DFT results

Within r2SCAN, the (411) surface of Nb4Pd5 in I4/mmm is found to have a work function of 4.4 eV.
Within r2SCAN+rVV10, the (001) facet of Ni₂CaGe₂ in I4/mmm (non-spin-polarized) is found to have a work function of 2.5 eV.
The (210) facet of A15 V₃Si was studied in PBEsol, where its work function equals 4.3 eV. In the lab, V3Si (A15 (beta-tungsten structure), Pm-3n) shows a work function of 4.4 eV ((001) face, previous measurement quoted).
Within r2SCAN, the (110) facet of Al₃FeSc₄ in P4/mmm is found to have a work function of 3.8 eV.